First-principles data

crystal & symmetry & system & theory & remark & calculated band gap [eV] & measured \\
\hline
Bi$_{2}$InSbS$_{6}$ & - & free-standing 2D crystal & HSE06@PBE & - & 1.6 & - \\
monoclinic PdTeSe & No. 14 & +1.6% strain along [001], no Poisson relaxation & LDA & - & 0.0 & - \\
Pb$_{2}$SSe & - & free-standing 2D crystal, biaxial strain ε$_{∥}$ = +1.5% & WC & - & 1.3 & - \\
HfSi3O8 & C2/m & - & HSE06@PBE & - & 5.5 & - \\
tetragonal SiF$_{4}$ & No. 139 & under an applied pressure of 2 GPa & MS2 & - & 7.1 & - \\
PtGeSb2Te5 & P3m1 & +1.5% biaxial strain in the (0001) plane & r2SCAN+rVV10 & - & 0.0 & - \\
monoclinic In$_{3}$P$_{2}$As & No. 8 & Cm atomic arrangement with 39% mixed pairs & GW (G₀W₀@PBE) & - & 0.8 & - \\
trigonal In$_{5}$GaAs$_{6}$ & No. 157 & - & mBJ & - & 0.7 & - \\
Ti3SiGe4 & P3m1 & on the lattice of Sn3SiGe4 & PBEsol & doubtful: the gap is so narrow that the bands may be crossed or inverted & 0.1 & - \\
β-SnSe & - & - & HSE06@PBE & - & 0.5 & SnSe (orthorhombic alpha-SnSe, Pnma): band gap = 0.96 eV (single crystal, 300 K) \\
cubic ScSn$_{3}$Si$_{4}$ & No. 221 & (001) biaxial strain, ε = +0.75% & PW91 & - & 0.0 & - \\
rhombohedral TaVCN & No. 160 & fixed TaNbCN cell & r²SCAN & - & 0.0 & - \\